Calculated properties

GGA-PBE gives TaNbCN (space group Cm) a mean atomic volume of 11.2 A^3/atom. GGA-PBEsol predicts that MgO (space group No. 166) has a lattice constant a of 2.965 Å, a c-axis lattice parameter of 59.31 Å, a volumetric mass density of 3.558 g/cm3, an average nearest-neighbor distance of 2.105 Å, a shortest O–X distance (X in the first shell) of 2.098 Å and a distance from O to its farthest first-shell neighbor of 2.146 Å. In the lab, MgO (periclase, cubic, Fm-3m) shows a density of 3.6 g/cm³. PET-OMAD-S+D3(BJ) (machine-learned potential) predicts that SnTiS4 (space group No. 164) has a mean atomic volume of 19.1 A^3/atom. LDA predicts that Pd2Se3S (space group P21) (-0.5% uniaxial strain along [010]) (remark: doubtful) has a N(E) within ~0.4 eV of E_F of 0.225 states/eV per atom. GGA-PBE gives PdRh2O4 (space group No. 227) (remark: doubtful: it includes the strain energy of another functional's geometry) a ΔH_f of -0.46 eV atom⁻¹. LDA predicts that Au3In4 (space group No. 139) has a mean atomic volume of 20.3 A^3/atom. PBE+D3(BJ) predicts that CuP2BiSe6 (space group P-31c) (-0.75% uniaxial strain along [11-20]) has a total energy per atom referenced to zero strain of 0.232 meV atom⁻¹ and an axial stress under uniaxial loading (tensile positive) of -0.396 GPa. GGA-PBEsol predicts that BaSrZr2O6 (space group No. 225) (in the BaSrRu2O6 lattice) has an average nearest-neighbor distance of 2.136 Å and a ⟨d_NN⟩ (Zr site, 6-fold coordination) of 1.972 Å. PET-OMat-S (machine-learned potential) gives HfNbC2 (space group No. 187) (in the TiNbC2 lattice) a lowest Γ-point phonon frequency excluding acoustic modes (imaginary reported as negative) of 127.2 cm-1. PET-MAD-S 1.6 (machine-learned potential) predicts that Sc3Al2N5 (space group No. 12) ((100) biaxial strain, ε = -3%) has a mean atomic volume of 9.7 A^3/atom. GFN1-xTB (tight binding) gives WMoSe4 (space group No. 187) ((0001) biaxial strain, ε = +1.5%) a hole effective mass (harmonic mean over directions) of 0.615 m_0, a total energy per atom referenced to zero strain of 4.688 meV atom⁻¹ and an average in-plane stress (σ_xx + σ_yy)/2 (tensile > 0) of 2.519 GPa. GGA-PBE gives cubic perovskite CsCaF3 (space group No. 221) ((001) biaxial strain, ε = +2%) a total energy per atom referenced to zero strain of 3.886 meV atom⁻¹ and an average in-plane stress (σ_xx + σ_yy)/2 (tensile > 0) of 1.862 GPa. HSE06@PBE gives SrGaAlTe4 (space group I222) (remark: doubtful) a calculated E_g (direct) of 1.594 eV. revTPSS predicts that InAlN2 (space group No. 160) (uniaxial [0001] strain of +0.8%) (remark: doubtful: the gap is so narrow that the bands may be inverted) has a conduction-band effective mass of 0.08 m_0. GGA-PBEsol predicts that HfTi2SiO8 (space group Pm) (+1.5% uniaxial strain along [010]) has a conduction-band effective mass of 1.14 m_0. SCAN gives rock-salt VN (space group Fm-3m) a mean atomic volume of 8.7 A^3/atom. When it is measured, the volume is 8.77 Å³/atom (diffraction). GGA-PBEsol predicts that K2SbNbO6 (space group No. 123) (pressure: 20 GPa) has a relative volume change of -8.674 %. Tersoff (force field) predicts that wurtzite SiGe (uniaxial [0001] strain of -3.6%) has a mean atomic volume of 20.8 A^3/atom. HSE06@PBE predicts that AuAlCl4 (space group C2/m) (at 2 GPa) has a calculated E_g (direct) of 3.237 eV. rev-vdW-DF2 gives HfPtS2Te2 (space group No. 6) (biaxially strained by +2% in the (001) plane, cell otherwise fixed) a total energy per atom referenced to zero strain of 4.850 meV atom⁻¹ and an average in-plane stress (σ_xx + σ_yy)/2 (tensile > 0) of 1.665 GPa. HSE06@PBE predicts that a freestanding sheet of InSbSe3 (in the BiSbSe3 lattice) (remark: doubtful) has a conduction band minimum below the vacuum level of 4.57 eV. PBE+U predicts that Sr2Cu2VO5 (space group No. 71) has a mean atomic volume of 13.4 A^3/atom. GGA-PBEsol gives Ti2Pt2GeSi (space group No. 115) ((001) biaxial strain, ε = -0.75%) a calculated E_g (direct) of 0.867 eV. HSE gives wurtzite CdSe (space group P63mc) (+1.2% biaxial strain in the (0001) plane) a calculated energy band gap of 1.14 eV. Measurements on unstrained CdSe (P63mc) find a band gap of 1.74 eV (300 K). EAM (force field) predicts that WMo (space group Ama2) (+1.6% biaxial strain in the (010) plane) has a total energy per atom referenced to zero strain of 11.94 meV atom⁻¹ and an average in-plane stress (σ_xx + σ_yy)/2 (tensile > 0) of 7.190 GPa. GGA-PBEsol gives RuNiAl2 (space group No. 123) ((001) biaxial strain, ε = -1%) a N(E) within ~0.2 eV of E_F of 0.346 states/eV per atom, an avg. Fermi velocity v_F of 5.389 10⁵ m/s, a total energy per atom referenced to zero strain of 2.761 meV atom⁻¹ and an average in-plane stress (σ_xx + σ_yy)/2 (tensile > 0) of -3.537 GPa. GGA-PBEsol gives Pb2ZrTiO6 (space group No. 99) (remark: without LO-TO splitting) a highest Γ-point phonon frequency of 763 cm-1. GGA-PBEsol predicts that Ti2MoN3 (space group No. 164) (pressure: 20 GPa) has a mean atomic volume of 8.9 A^3/atom. GGA-PBE gives rock-salt BaTe a volumetric mass density of 4.992 g/cm3, an average nearest-neighbor distance of 3.532 Å, a lattice constant a of 7.064 Å and a ⟨d_NN⟩ (Ba site, 6-fold coordination) of 3.532 Å. When it is measured, the density is 5.13 g/cm³ (298 K) and a = 7 Å (cF8). GGA-PBEsol predicts that WNi2Cu (space group No. 225) has a volumetric mass density of 12.70 g/cm3, an average nearest-neighbor distance of 2.493 Å, a lattice constant a of 5.757 Å and a ⟨d_NN⟩ (W site, 8-fold coordination) of 2.493 Å. LDA predicts that CuAu-ordered Ga2AsSb (space group No. 115) (uniaxial [001] strain of +3%) has a mean atomic volume of 25.2 A^3/atom. MACE-MPA-0 (machine-learned potential) predicts that rutile-type VF2 (remark: without LO-TO splitting) has a highest Γ-point phonon frequency of 424 cm-1.